crystal  space group  case  experimental value  method  result
InSc₂YN₄  I4/mmm  under uniaxial strain of -4.5% in the [110] direction  -  DFT-PBE  lattice constant a 4.603 Å; lattice constant c 9.439 Å; density 5.816 g/cm³; mean distance to the nearest neighbour 2.301 Å; shortest distance from In to its first shell of neighbours 2.301 Å; longest distance from In to its first shell of neighbours 2.374 Å
PbSiS₄  I4̄  -  -  DFT-PBEsol  lattice constant a 5.690 Å; lattice constant c 9.426 Å; density 3.956 g/cm³; mean distance to the nearest neighbour 2.193 Å; shortest distance from Pb to its first shell of neighbours 2.536 Å; longest distance from Pb to its first shell of neighbours 2.536 Å
CuGaS2  P3m1  -1% biaxial strain in the (0001) plane  unstrained CuGaS2 (gallite, I-42d): density = 4.35 g/cm³ (calculated from X-ray cell)  DFT-PBEsol  lattice constant a 3.689 Å; lattice constant c 6.169 Å; density 4.508 g/cm³; longest distance from S to its first shell of neighbours 2.372 Å
Sc2TeSe  P3m1  +0.8% biaxial strain in the (0001) plane  -  PBE+D3(BJ)  lattice constant a 3.875 Å; lattice constant c 22.22 Å; density 5.111 g/cm³; mean distance to the nearest neighbour 2.774 Å; shortest distance from Se to its first shell of neighbours 2.613 Å; longest distance from Se to its first shell of neighbours 2.823 Å
Ga₄Ni₉Y  I4/mcm  -  -  DFT-PBE  lattice constant a 7.975 Å; lattice constant c 11.62 Å
BiSb₃S₃Te₃  R3m  under uniaxial strain of -2% in the [100] direction  -  PBE+D3(BJ)  lattice constant a 4.061 Å; lattice constant c 57.33 Å; density 6.325 g/cm³; mean distance to the nearest neighbour 2.828 Å; shortest distance from Bi to its first shell of neighbours 2.733 Å; longest distance from Bi to its first shell of neighbours 2.745 Å
Ti4MoC5  R-3m  +1.5% uniaxial strain along [0001]  -  DFT-PBE  lattice constant a 3.050 Å; lattice constant c 38.31 Å; density 5.607 g/cm³; mean distance to the nearest neighbour 2.170 Å; shortest distance from Mo to its first shell of neighbours 2.181 Å; longest distance from Mo to its first shell of neighbours 2.181 Å
TiTaW2  P-3m1  +1% uniaxial strain along [11-20]  -  DFT-PBEsol  lattice constant a 4.497 Å; lattice constant c 10.99 Å; density 15.33 g/cm³; mean distance to the nearest neighbour 2.702 Å; shortest distance from Ta to its first shell of neighbours 2.696 Å; longest distance from Ta to its first shell of neighbours 3.188 Å
Na2GeO3  Cmc21  -  a = 10.845, b = 6.224, c = 4.918 Å (diffraction, on the paper's own axes), density = 3.31 g/cm³ (295 K)  DFT-r2SCAN  lattice constant a 10.86 Å; lattice constant b 6.209 Å; lattice constant c 4.879 Å; density 3.365 g/cm³; mean distance to the nearest neighbour 1.924 Å; shortest distance from Ge to its first shell of neighbours 1.725 Å
In₃Mg₃Si₂  Pm  (001) plane strained biaxially by -1.2%  -  DFT-PBE  lattice constant a 6.675 Å; lattice constant b 4.201 Å; lattice constant c 6.802 Å; density 4.323 g/cm³; mean distance to the nearest neighbour 2.756 Å; shortest distance from In to its first shell of neighbours 2.707 Å
MgO  -  under uniaxial strain of +1.5% in the [111] direction  unstrained MgO (Fm-3m): a = 4.213 Å (bulk); unstrained MgO (periclase, Fm-3m): density = 3.57 g/cm³ (ceramic, 298 K)  DFT-PBE  lattice constant a 4.269 Å; density 3.441 g/cm³; mean distance to the nearest neighbour 2.135 Å; shortest distance from Mg to its first shell of neighbours 2.135 Å; longest distance from Mg to its first shell of neighbours 2.135 Å; mean transverse strain -0.198 %
GaRu₂EuAs  I4mm  (001) plane strained biaxially by -0.75%  -  DFT-PBE  lattice constant a 4.270 Å; lattice constant c 10.25 Å; density 8.864 g/cm³; mean distance to the nearest neighbour 2.607 Å; shortest distance from Ru to its first shell of neighbours 2.419 Å; longest distance from Ru to its first shell of neighbours 2.481 Å